Calculated properties

C15b MgCu4Sn, under an applied pressure of 4 GPa by PET-MAD-S 1.6 (machine-learned potential) → cell volume per atom 14 Å³/atom
rhombohedral scandium lanthanum aluminum oxide (Sc2LaAlO6) (R3, no. 146) by MS2 → cell volume per atom 12 Å³/atom
tetragonal yttrium nickel antimonide (Y5Ni2Sb) (I4/mcm, no. 140) by DFT (PBE) → cell volume per atom 24 Å³/atom
rhombohedral intermetallic NiAl (R-3m, no. 166), starting prototype: CuPt by DFT (PBEsol) → cell volume per atom 12 Å³/atom [expt.: NiAl (Pm-3m): volume = 11.96 Å³/atom (diffraction)]
hexagonal mercury sulfide (HgS) (P63mc, no. 186) by DFT (r2SCAN) → cell volume per atom 26 Å³/atom [expt.: HgS (F-43m): volume = 25.05 Å³/atom (diffraction)]
HfRuSi4 (Amm2), at 4 GPa by PW91 → cell volume per atom 15 Å³/atom
hexagonal molybdenum indium telluride (Mo3InTe3) (P63/m, no. 176), +1% strain applied along the [11-20] axis by DFT (PBE) → cell volume per atom 27 Å³/atom
Sn2GeSiO8 (Pm) by rigid-ion Morse (force field) → cell volume per atom 10 Å³/atom
monoclinic GeO2 (Cc, no. 9), (001) in-plane biaxial strain of +0.75% by PET-OMAD-S (machine-learned potential) → cell volume per atom 16 Å³/atom [expt.: unstrained GeO2 (P42/mnm): volume = 9.20 Å³/atom (diffraction)]
tetragonal lithium indium selenide (LiInSe2) (I4/mcm, no. 140) by RPBE → cell volume per atom 26 Å³/atom
orthorhombic niobium vanadium nitride (NbVN2) (Pmm2, no. 25), (001) in-plane biaxial strain of +0.75% by PET-OMat-S (machine-learned potential) → cell volume per atom 10 Å³/atom
tetragonal CdSbAlS4 (I-4, no. 82), under an applied pressure of 4.5 GPa by DFT (PBE) → cell volume per atom 23 Å³/atom
CuAu-type In0.5Ga0.5As by DFT (PBEsol) → cell volume per atom 25 Å³/atom
orthorhombic ordered Hf0.25Ti0.25Zr0.5O2 (Immm, no. 71) by DFT (r2SCAN) → cell volume per atom 12 Å³/atom
rhombohedral manganese iron germanide (Mn3FeGe4) (R3, no. 146), under an applied pressure of 4 GPa by DFT (PBE) → cell volume per atom 13 Å³/atom
C15 LuAl2, (001) in-plane biaxial strain of -0.75% by DFT (PBE) → cell volume per atom 19 Å³/atom